Simulation summary

Cu, +1.6% equibiaxial strain in (001)
functional: MACE-MPA-0 (machine-learned potential)
atomic volume: 12.1 Å3/atom
experiment: unstrained Cu (Fm-3m): volume 11.81 Å³/atom (diffraction)

cristobalite-type BAsO4, under an applied pressure of 9 GPa
functional: PBE0@PBE
calculated Eg^dir: 7.957 eV